ordered Nb3Mo0.25W0.75 in I4/mmm
functional: GGA-PBEsol
density of states N(E) averaged over approximately E_F ± 0.4 eV: 1.083 states/eV per atom
mixing enthalpy with respect to P4/mmm Nb3Mo and P4/mmm Nb3W: -0.291 meV per atom

NiMnSrGe2 in I-4m2
functional: r²SCAN
bulk modulus: 72 GPa

NiMg2Si(10-10) slab in P63/mmc, film 10.6 angstroms in thickness
functional: r²SCAN
average nearest-neighbor distance: 2.472 Å
z_max − z_min of the slab's atomic positions: 9.332 Å
closest atom–atom distance: 2.199 Å

ordered AgCl0.5Br0.5(110) slab in I-42d, film 4.2 angstroms in thickness
functional: HSEsol
calculated band-gap energy: 3.5 eV

Ge3SeTe2(11-20) slab in P3m1, film 8.2 angstroms in thickness
functional: BEEF-vdW
ionization potential: 5.1 eV

CoBaSi2, slab cut parallel to the (100) plane, ~10 Å thick, indexed on the ordered crystal's axes, outermost Ba replaced by La
functional: HISS
electron work function: 3.8 eV

TlSbSe2 in P1, P at the Se position (site 1 of 8), 1 in every 16 substituted
functional: HSE
calculated largest energy gap near the Fermi level: 0.700 eV
calculated highest occupied to lowest unoccupied eigenvalue gap: 0.000 eV
experiment: undoped TlSbSe2 (monoclinic, P21): band gap = 0.82 eV (single crystal)

Mn2YSi2 in I4/mmm, Mo at the Mn position, 1 in every 10 substituted
functional: LDA
density of states N(E) averaged over approximately E_F ± 0.4 eV: 0.655 states/eV per atom
spin polarization near the Fermi level: -2.57 %
total spin magnetic moment of the cell: 14.87 μ_B
highest spin magnetic moment among all atomic sites: 1.794 μ_B

Au7Pt in Fm-3m, neutral antisite Au on the Pt sublattice, 32-atom host supercell
functional: r²SCAN
density of states N(E) averaged over approximately E_F ± 0.4 eV: 0.261 states/eV per atom

Al2AsBi in I-42d
functional: HSE
ΔH_f: -0.3 eV/atom

W2VSi6 in C222, neutral vacant vanadium site, relative to the pure elements, supercell of 36 atoms
functional: PET-OMat-S (machine-learned potential)
formation enthalpy: 3.0 eV

Sr4Se3Te in I4/mmm
functional: HSE
remark: doubtful: two programs disagree under PBEsol
calculated band-gap energy: 2.9 eV

NbHf3N4 in R-3m
functional: optPBE-vdW
remark: doubtful: it includes the strain energy of another functional's geometry
ΔH_f: -1.7 eV/atom

WV3Se8 in Cm
functional: r2SCAN+D3(BJ)
remark: doubtful: it includes the strain energy of another functional's geometry
ΔH_f: -0.8 eV/atom

BaHfP2 in R-3m
functional: PET-OMat-S (machine-learned potential)
ΔH_f: -1.1 eV/atom

VRhSb in F-43m, (110) surface, 4.2 Å film
functional: LDA
electron affinity (EA): 4.4 eV

Cr4V5(100) slab in I4/mmm, film 8.7 angstroms in thickness
functional: LDA
density of states N(E) averaged over approximately E_F ± 0.2 eV: 1.280 states/eV per atom

BiGd2O2 in Fmmm
functional: GGA-PBEsol
average volume per atom: 20 Å^3/atom

2H-NiBaO3 in P63/mmc, vanadium at the Ni position, 1 in every 6 substituted
functional: r²SCAN
total spin magnetic moment of the cell: 1 μ_B
highest spin magnetic moment among all atomic sites: 0.362 μ_B

Y2CaAs2(101) slab in P4/mbm, film 10.5 angstroms in thickness
functional: r²SCAN
surface energy per unit area: 1.3 J/m^2

ZnPd2Ti in I4/mmm
functional: GGA-PBEsol
Hill shear modulus: 64.83 GPa
VRH Young's modulus: 173.6 GPa
elastic stiffness coefficient c11: 216.9 GPa
elastic stiffness coefficient c12: 169.3 GPa
elastic stiffness coefficient c13: 145.8 GPa
elastic stiffness coefficient c33: 257.9 GPa

In10NiLa2 in I4/mmm, neutral antisite In on the La sublattice, 26-atom host supercell
functional: HSE
remark: doubtful
density of states N(E) averaged over approximately E_F ± 0.4 eV: 0.271 states/eV per atom

AlCoRh2, slab cut parallel to the (11-20) plane, approximately 8 Å thick
functional: WC
electron work function: 4.3 eV

BaCaTe4 in P4/nbm, (100) surface, 6.9 Å film
functional: r²SCAN
calculated direct band gap: 1.553 eV

sulphotsumoite (Bi3Te2S), Cr at the Bi position (next to 3 Bi), 1 in every 18 substituted
functional: B3LYP
remark: doubtful: the moment doesn't fit the electron count, so bands are partly filled on this k-mesh
total spin magnetic moment of the cell: 3.5 μ_B
highest spin magnetic moment among all atomic sites: 3.851 μ_B

Bi2Ti2Sr2OF2 in I4/mmm
functional: r²SCAN
density of states N(E) averaged over approximately E_F ± 0.2 eV: 0.409 states/eV per atom

Al2BaTe4 in P4/nbm
functional: GGA-PBEsol
average volume per atom: 34 Å^3/atom
experiment: volume = 34.77 Å³/atom (diffraction)

BiInO2 in R-3m, Cd at the In position, 1 in every 7 substituted
functional: PET-OMat-S (machine-learned potential)
ΔE_sub: 0.8 eV

YNa2KBrCl5 in P1
functional: SCAN
remark: doubtful: it includes the strain energy of another functional's geometry
ΔH_f: -2.3 eV/atom

ZrInTe in I4/mmm, (100) surface, 4.0 Å film
functional: MACE-MPA-0 (machine-learned potential)
surface energy per unit area: 0.6 J/m^2

RhCa2(111) slab in Fm-3m, film 15.7 angstroms in thickness
functional: HSEsol
calculated band-gap energy: 0.0 eV

NiCu2Al in I4/mmm, (100) surface, 3.5 Å film
functional: AM05
density of states N(E) averaged over approximately E_F ± 0.2 eV: 0.667 states/eV per atom